Calculated properties

DFT (r2SCAN) gives CoNiSi (space group Pnma) a shear modulus G of 107 GPa and an elastic modulus of 278 GPa.
DFT (r2SCAN) gives La₂NiRuGe₂ (space group P-4m2) a shear modulus G of 30 GPa and an elastic modulus of 78 GPa.
r2SCAN+D4 gives Ta₂Sb (space group P4/nmm) a shear modulus G of 43 GPa and an elastic modulus of 105 GPa.
r2SCAN+rVV10 gives CdInO(OH)₂F (space group Cm) a shear modulus G of 26 GPa and an elastic modulus of 70 GPa.
DFT (r2SCAN) gives Fe₄Ni₁₈AlB₆ (space group Imm2) a shear modulus G of 96 GPa and an elastic modulus of 253 GPa.
r2SCAN+rVV10 gives PtSbAs (space group Pbca) a shear modulus G of 77 GPa and an elastic modulus of 194 GPa.
r2SCAN+rVV10 gives plumbous oxide (space group Pnma) a shear modulus G of 10 GPa and an elastic modulus of 27 GPa.
r2SCAN+U predicts that MnF2 (space group I41/amd) has a shear modulus G of 13 GPa and an elastic modulus of 37 GPa. As measured, MnF2 (P42/mnm) has a shear modulus of 30 GPa (single crystal, Voigt-Reuss-Hill average of measured single-crystal constants).
DFT (r2SCAN) predicts that Ti₂RuO₆ (space group P4₂/mnm) has a shear modulus G of 103 GPa and an elastic modulus of 270 GPa.
DFT (r2SCAN) predicts that ordered Hf₀.₅Ti₀.₅O₂ (space group P2/c) has a shear modulus G of 67 GPa and an elastic modulus of 177 GPa.
DFT (r2SCAN) gives Zr₃Si₂S (space group Pmmn) a shear modulus G of 83 GPa and an elastic modulus of 208 GPa.
DFT (r2SCAN) gives TiFeB₆ (space group Pmn2₁) a shear modulus G of 229 GPa and an elastic modulus of 533 GPa.